Li$_{2}$Ca$_{6}$Mg$_{3}$ZrS$_{12}$ in C2, No. 5
functional: r2SCAN+rVV10
volume: 22.0 Å³/atom

La$_{2}$Tm$_{3}$Ru$_{2}$(111) surface in P$\bar{1}$, No. 2
functional: RPBE
adsorption energy of N by RPBE: -1.74 eV

ferric vanadate in Cmcm, No. 63
functional: r2SCAN+U
capacity on filling it with Li: 151 mAh/g

Sn3GeO8 in P21/c
functional: r2SCAN
density: 6.79 g/cm³
energy above competing phases: 24 meV/atom
cohesive energy: 4.87 eV/atom

Cu$_{6}$Cd$_{6}$Al$_{5}$GeS$_{18}$ in Pm, No. 6
functional: r2SCANh
theoretical band gap with spin-orbit coupling: 0.76 eV
density: 4.11 g/cm³
energy above competing phases: 51 meV/atom

Sr$_{2}$MnGe$_{3}$(PO$_{4}$)$_{6}$ in P1, No. 1
functional: r2SCANh
theoretical band gap: 5.52 eV

TaNb$_{3}$N$_{5}$ in Cm, No. 8
functional: PBEsol
density: 8.86 g/cm³
states at Fermi level: 0.19 per eV per atom

CaY$_{8}$PtTe$_{8}$ in R$\bar{3}$, No. 148
functional: r2SCAN+rVV10
magnetic moment: 0.00 μB/atom

Li$_{6}$VO$_{5}$Cl in F$\bar{4}$3m, No. 216, ion: Li, by: vacancy, directions: 3
functional: a learned potential (on structures that it relaxed and DFT didn't)
migration barrier for Li by vacancies in all three directions, by a learned potential: 0.27 eV

Ba$_{5}$Cu$_{2}$Cr$_{2}$O$_{7}$Te$_{2}$ in I4/mmm, No. 139
functional: HSE06
theoretical least direct gap: 1.57 eV

Mo$_{3}$As(321) surface in Pm$\bar{3}$n, No. 223
functional: r2SCAN
surface energy: 1.99 J/m2

Ag$_{23}$PbTcSb$_{7}$O$_{32}$ in C2, No. 5
functional: r2SCAN
remark: the magnetic order is undecided
largest atomic moment: 1.63 μB
magnetisation: 0.04 T
lead of parallel spins over the best other order: -8 meV per magnetic atom

Cs$_{4}$Rb$_{8}$Cu$_{12}$V$_{7}$SbO$_{32}$(11$\bar{2}$0) surface in R3m, No. 160
functional: r2SCAN
surface energy: 0.80 J/m2

CuScTi$_{2}$N$_{4}$ in P$\bar{3}$m1, No. 164
functional: r2SCAN
shear modulus: 66 GPa
Young's modulus: 179 GPa

Rb$_{2}$Th$_{4}$SbO$_{4}$(AsO$_{4}$)$_{5}$ in C2, No. 5
functional: HSE06
theoretical band gap: 5.37 eV

Cu2HgSnTe2S2 in C2
functional: r2SCAN+rVV10
elongation of the equilibrium shape: 1.02
flatness of the equilibrium shape: 1.09
mean surface energy of the equilibrium shape: 0.47 J/m²
formation energy of a 5 nm particle: -0.162 eV per atom
sphericity of the equilibrium shape: 0.95

Mg$_{2}$InN in P6$_{3}$/mmc, No. 194
functional: r2SCAN
density: 4.34 g/cm³
energy above competing phases: 52 meV/atom
cohesive energy: 3.22 eV/atom
states at Fermi level: 0.26 per eV per atom

HgGa$_{2}$Se$_{2}$(0001) surface in R$\bar{3}$m, No. 166
functional: r2SCAN+rVV10
semilocal electron affinity: 4.13 eV
semilocal ionisation energy: 5.47 eV

KCu$_{5}$Si$_{3}$ in Cmcm, No. 63
functional: r2SCAN
magnetic moment: 0.00 μB/atom

Ba$_{3}$Sn$_{2}$RuO$_{9}$ in P4/mmm, No. 123
functional: r2SCAN
shear modulus: 100 GPa
Young's modulus: 249 GPa

Th2O3Te in P4/nmm
functional: r2SCAN+rVV10
density: 9.36 g/cm³
energy above competing phases: 8 meV/atom
cohesive energy: 7.54 eV/atom

Mg$_{3}$Mo$_{2}$F$_{12}$ in P$\bar{4}$2$_{1}$m, No. 113
functional: r2SCAN
density: 3.87 g/cm³
energy above competing phases: 42 meV/atom
cohesive energy: 4.79 eV/atom

LaPdGa6 in P4/mmm
functional: r2SCAN
magnetic moment: 0.00 μB/atom

monoclinic indium monoselenide
functional: r2SCAN+rVV10
density: 6.04 g/cm³
energy above competing phases: 14 meV/atom
cohesive energy: 3.31 eV/atom
experiment: InSe (phase not stated): density 5.55 g/cm³

Na3Y4AgSe6S2 in P3m1
functional: r2SCAN
formation energy: -1.88 eV/atom

Mg4NiO5 in C2/c
functional: r2SCAN
density: 4.14 g/cm³
energy above competing phases: 85 meV/atom
cohesive energy: 5.11 eV/atom

FeCr2O4 in I41/amd, (001) surface
functional: RPBE
adsorption energy of O by RPBE: -0.66 eV
adsorption energy of CO by RPBE: -0.76 eV
adsorption energy of O less that of CO by RPBE: 0.10 eV

ZnIn4Al2SiP8 in P2
functional: the study of doping limits (r2SCAN+rVV10, against HSE06's band edges)
p-type doping limit above the valence-band top: 0.67 eV
n-type doping limit below the conduction-band bottom: 0.60 eV
lower doping limit: 0.60 eV

Mg2PN3 in Cmc21
functional: DD-RSH-CAM
theoretical band gap by DD-RSH-CAM: 6.06 eV
experiment: optical gap 5.0 eV (at an unstated temperature, by diffuse reflectance spectroscopy)

Ti2Co3Ni3 in P-6m2
functional: r2SCAN
magnetic moment: 0.40 μB/atom

Al$_{4}$CON$_{2}$ in I$\bar{4}$2m, No. 121
functional: HSE06
theoretical least direct gap: 3.60 eV

Mg$_{2}$ZnS$_{3}$(13$\bar{3}$) surface in Cc, No. 9
functional: r2SCAN
surface energy: 0.63 J/m2